Compound; Space group; System; Theory; Remark; Result; measured
Ga8P4As3Sb; P3m1; on the lattice of In8P4As3Sb; r2SCAN; -; "average nearest-neighbour interatomic distance 2.581 Å; mean distance between the gallium site and the 4 closest atoms 2.627 Å"; -
HgVS2; Pmc21; no spin; optB86b-vdW; doubtful: it includes the strain energy of another functional's geometry; energy relative to the solution obtained from ferromagnetic initial spins -6.97 meV per V atom; -
niobium dioxide; I41/amd; -; r2SCAN; -; cell volume per atom 11.8 Å³/atom; NbO2 (I41/a): volume = 11.59 Å³/atom (diffraction)
WTiS4; Cm; -; rev-vdW-DF2; -; density of states N(E) averaged over approximately EF ± 0.2 eV 0.570 states/eV per atom; -